Calculated properties

DFT (r2SCAN) predicts that the Nb-Mn-Co-Pt compound NbMnCoPt (Pmmm, #47) (remark: doubtful) has a shear modulus (Hill average) of 94.71 GPa, a Young's modulus (Hill average) of 243.5 GPa, an orbital moment of the most magnetic element of 0.021 μB, a Poisson's ratio (Hill average) of 0.285, a longitudinal speed of sound in a polycrystal of 5.147 km/s and a transverse speed of sound in a polycrystal of 2.821 km/s.
r2SCAN+D3(BJ)-ATM gives C6H4BClF3PO2 (C2/c) a mean electronic relative permittivity of 2.528 and a long-wavelength refractive index (mean over directions) of 1.590.
hybrid DFT (HSE06) gives the sodium zinc tin selenide Na<sub>2</sub>ZnSnSe<sub>4</sub> (I-42m, #121) (at 2 GPa) a lattice constant a of 7.512 Å, a lattice constant c of 6.502 Å, a density of 4.942 g/cm³, a mean distance to the nearest neighbour of 2.674 Å, a shortest distance from Sn to its first shell of neighbours of 2.526 Å and a longest distance from Sn to its first shell of neighbours of 2.526 Å.
PET-MAD-S 1.6 (machine-learned potential) gives Y<sub>6</sub>N<sub>5</sub>F (C2/m, #12) (+2% biaxial strain in the (001) plane) a volume of 15.3 Å³/atom.
DFT (r2SCAN) gives ordered Ge<sub>0.5</sub>Si<sub>0.5</sub>O<sub>2</sub> (P-42<sub>1</sub>m, #113) a hole mass (harmonic mean over directions) of 1.287 m_e.
DFT (r2SCAN) predicts that cubic perovskite LaAlO<sub>3</sub> has a lattice constant a of 3.784 Å, a density of 6.556 g/cm³, a mean distance to the nearest neighbour of 2.049 Å, a shortest distance from O to its first shell of neighbours of 1.892 Å and a longest distance from O to its first shell of neighbours of 1.892 Å. When LaAlO3 (Pm-3m) is measured, a = 3.79 Å (E2_1 (perovskite type), listed as cubic, diffraction). When LaAlO3 (rhombohedral perovskite, R-3c) is measured, the density is 6.51 g/cm³.
DFT (PBEsol) predicts that CoNi3Cu2 (P-3m1) has a bulk modulus of 207 GPa.
MACE-MPA-0 (machine-learned potential) predicts that Mg4ZnCdSe6 (C2) has a formation energy of -0.97 eV/atom.
MS1 gives CeRuSbO (P4/nmm, #129) (on the lattice of CeRuAsO) a net magnetic moment of 0.19 μB/atom.
DFT (PBEsol) gives BiTiO3 (R-3c) a formation energy of -2.15 eV/atom.
GFN1-xTB (tight binding) gives Ge<sub>3</sub>Si<sub>8</sub>C (P3m1, #156) a lowest optical phonon at the zone centre (negative if imaginary) of -30.57 cm⁻¹.
BLYP predicts that the manganese cobalt fluoride MnCoF<sub>6</sub> (R-3, #148) (remark: not the ground state) has a net magnetic moment of 0.75 μB/atom.
vdW-DF-C09 predicts that the tantalum tungsten selenide TaW<sub>3</sub>Se<sub>8</sub> (P-6m2, #187) has a theoretical band gap of 0.00 eV.
r2SCAN+D4 gives C26H16Se2 (P2/c) a hole mass (harmonic mean over directions) of 4.523 m_e.
DFT (r2SCAN) gives Sr3Fe2O4F2 (I4/mmm) a net magnetic moment of 0.68 μB/atom.
DFT (PBEsol) predicts that the lutetium scandium niobium silicide LuScNb<sub>2</sub>Si<sub>2</sub> (Ima2, #46) has a density of states within about 0.4 eV of the Fermi level of 0.726 states/eV per atom.
hybrid DFT (HSE06) predicts that Cu<sub>2</sub>HgSiS<sub>2</sub>TeSe (P1, #1) (-4.5% biaxial strain in the (001) plane, other dimensions held) has a mean electron effective mass of 0.18 m_e.
MS-B86bl gives PtNi7 (P-6m2) (+2.4% biaxial strain in the (0001) plane) a density of states within about 0.2 eV of the Fermi level of 0.928 states/eV per atom, a spin polarisation near the Fermi level of -64.28 % and a largest spin moment on one atom of 0.814 μB.
B1WC gives the lead tin zinc selenide Pb<sub>2</sub>SnZnSe<sub>4</sub> (Pm, #6) a theoretical smallest direct gap of 1.252 eV.
EAM (force field) gives Ru (Fm-3m, #225) (-0.5% biaxial strain in the (111) plane) a volume of 14.2 Å³/atom. Experiment gives unstrained Ru (P63/mmc) a volume of 13.57 Å³/atom (diffraction).
DFT (PBEsol) predicts that the indium silver cobalt antimonide In<sub>3</sub>Ag<sub>2</sub>Co<sub>2</sub>Sb<sub>3</sub> (P3m1, #156) (-1.2% uniaxial strain along [1-100]) has a density of states within about 0.2 eV of the Fermi level of 0.537 states/eV per atom, an energy relative to the unstrained cell of 0.531 meV/atom and a uniaxial stress, positive in tension of -0.651 GPa.
DFT (PBEsol) predicts that the calcium cobalt phosphide CaCo<sub>2</sub>P<sub>2</sub> (I4/mmm, #139) has a formation energy of -0.95 eV/atom.
DFT (LDA) gives AlB<sub>4</sub>NP<sub>4</sub> (R3m, #160) a density of states within about 0.2 eV of the Fermi level of 0.153 states/eV per atom.
DFT (PBEsol) gives the Cu-Co compound Cu<sub>5</sub>Co<sub>7</sub> (P3m1, #156) a volume of 10.7 Å³/atom.
DFT (LDA) gives the silver silicide Ag<sub>6</sub>Si (P4/mmm, #123) a theoretical band gap of 0.00 eV.
DFT (r2SCAN) predicts that the barium nickel silver oxide Ba<sub>4</sub>NiAgO<sub>8</sub> (Cmmm, #65) (-2% uniaxial strain along [100]) has a net magnetic moment of 0.05 μB/atom.
DFT (PBEsol) gives BeMg3Se2Te2 (Pmm2) a shear modulus (Hill average) of 16.02 GPa, a Young's modulus (Hill average) of 43.16 GPa, a Poisson's ratio (Hill average) of 0.347, a longitudinal speed of sound in a polycrystal of 4.221 km/s and a transverse speed of sound in a polycrystal of 2.045 km/s.
rev-vdW-DF2 predicts that the vanadium titanium tantalum boride VTiTaB<sub>3</sub> (Imm2, #44) has a density of states within about 0.2 eV of the Fermi level of 0.285 states/eV per atom.
r2SCAN+rVV10 predicts that AgCu (R-3m) (+1.5% uniaxial strain along [0001]) has a density of states within about 0.2 eV of the Fermi level of 0.273 states/eV per atom and a mean Fermi velocity of 12.83 10⁵ m/s.
mBJ gives ordered Sn<sub>0.625</sub>Ge<sub>0.375</sub>O (I4mm, #107) (on the lattice of Pb5Ge3O8) a hole mass (harmonic mean over directions) of 1.600 m_e and a median energy of the optical transitions of 5.158 eV.
DFT (r2SCAN) gives the indium sulfide InS (P4<sub>1</sub>2<sub>1</sub>2, #92) an onset of strong absorption (10 per μm) of 2.564 eV, a reflectance at 589 nm of 22.24 %, a refractive index at 589 nm of 2.785, an extinction coefficient at 589 nm of 0.000, a refractive index at 193 nm of 1.558 and an extinction coefficient at 193 nm of 1.627.
DFT (PBEsol) predicts that the Ni-Co-Al compound NiCoAl<sub>4</sub> (P3m1, #156) has a spin polarisation near the Fermi level of -8.82 % and a largest spin moment on one atom of 0.586 μB.